First-principles data

1. AlHf7N8 in P3m1, compare: mixture: RPBE V0 (RPBE) 11.95 Å³ per atom, E_form (GGA-RPBE) -1.354 eV/atom
2. CsRbHfWB2O9 in P21, compare: mixture: RPBE V0 (RPBE) 19.69 Å³ per atom, E_form (GGA-RPBE) -2.449 eV/atom
3. Li2NdAgBi in P4/nmm, compare: mixture: RPBE (remark: 4f levels left out) V0 (RPBE) 23.36 Å³ per atom, E_form (GGA-RPBE) -0.503 eV/atom
4. aluminium arsenate in I41md, compare: structure: RPBE V0 (RPBE) 9.59 Å³ per atom, E_form (GGA-RPBE) -1.687 eV/atom; vs measured: AlAsO4 (P3121): volume = 13.66 Å³/atom (diffraction), formation enthalpy = -1431.1 kJ/mol (298.15 K)
5. Cu2Ta4O11 in C2/c, compare: mixture: RPBE V0 (RPBE) 12.87 Å³ per atom, E_form (GGA-RPBE) -2.211 eV/atom
6. BaGa3AlThN6 in P1, compare: mixture: RPBE V0 (RPBE) 14.77 Å³ per atom, E_form (GGA-RPBE) -0.609 eV/atom
7. HfMo3O8 in P63mc, compare: mixture: RPBE V0 (RPBE) 12.60 Å³ per atom, E_form (GGA-RPBE) -2.057 eV/atom
8. ZrNb5 in P-3m1, compare: elements: RPBE V0 (RPBE) 19.20 Å³ per atom, E_form (GGA-RPBE) 0.053 eV/atom